PrVGe3 (P63/mmc): calculated and measured properties

### Lattice constant c
| source | value | notes |
|---|---|---|
| DFT (PBE) | 5.645 Å | calculated |
| expt. | 5.657 Å | polycrystal, powder X-ray diffraction |

### Lattice constant a
| source | value | notes |
|---|---|---|
| DFT (PBE) | 6.287 Å | calculated |
| expt. | 6.229 Å | polycrystal, powder X-ray diffraction |